At the HSE03 level, Ba2SbTaO6 (R-3) shows a calculated smallest valence-to-conduction band gap at the same k-point of 2.479 eV. At the PBE+D3(BJ) level, 2H-lead iodide (-2.4% equibiaxial strain in (0001)) shows an electron effective mass m* of 0.30 m_e. According to PET-OMAD-S (machine-learned potential), Cd2HgTe3 (I-4m2) (-0.8% biaxial strain in the (001) plane) has a lowest zone-centre optic mode frequency (negative when imaginary) of 21.78 cm^-1. According to DFT-LDA, AgIn intermetallic (P4/mmm) (under biaxial strain of +3.6% in the (001) plane, other dimensions fixed) has a lowest zone-centre optic mode frequency (negative when imaginary) of 65.20 cm^-1. According to DFT (PBE), hafnium germanate (HfGeO4) (Cmmm) (under uniaxial strain of +1.5% in the [010] direction, other dimensions fixed) has a calculated smallest valence-to-conduction band gap at the same k-point of 1.484 eV. At the PBE+D3 level, α-silicon nitride (-3% equibiaxial strain in (0001)) shows a calculated smallest valence-to-conduction band gap at the same k-point of 5.150 eV. Measurements on unstrained Si3N4 (P31c) find an optical gap of 5.6 eV (powder, diffuse reflectance edge). According to DFT (PBEsol), Cs2LiVS4 (cesium lithium vanadium sulfide) (Fddd) has a V/N of 29.7 Å3/atom. In experiments on Cs2LiVS4 (Fddd), the volume is 29.98 Å³/atom (diffraction). At the PET-OMat-S (machine-learned potential) level, B2 MgAg (Pm-3m) (remark: without LO-TO splitting) shows a highest Γ-point phonon frequency of 194 cm^-1.